Simulation summary

compound, space group, case, functional, remark, result, lab value
tetragonal SrZn2P2, I4/mmm, "(1 0 0)-oriented surface, film 11.7 angstroms in thickness", PBEsol, doubtful: the gap is so narrow that the bands may be crossed or inverted, calculated band gap 0.1 eV, "bulk SrZn2P2 (P-3m1): band gap = 1.7 eV (powder, diffuse reflectance)"
hexagonal KCuSe, P63/mmc, "As on the Se site (As_Se), sublattice concentration 1/8", r2SCAN+D4, doubtful, net spin moment of the cell 0.126 μB; largest spin moment on one atom 0.044 μB, -